Benchmark for CsH2PO2 (Pnma)

### Volume
| source | value | notes |
|---|---|---|
| HSE06 hybrid DFT | 19.63 Å³/atom | calculated |
| r2SCAN meta-GGA | 18.5 Å³/atom | calculated |
| DFT (PBEsol) | 18.4 Å³/atom | calculated |
| measured | 18.31 Å³/atom | 298 K, diffraction |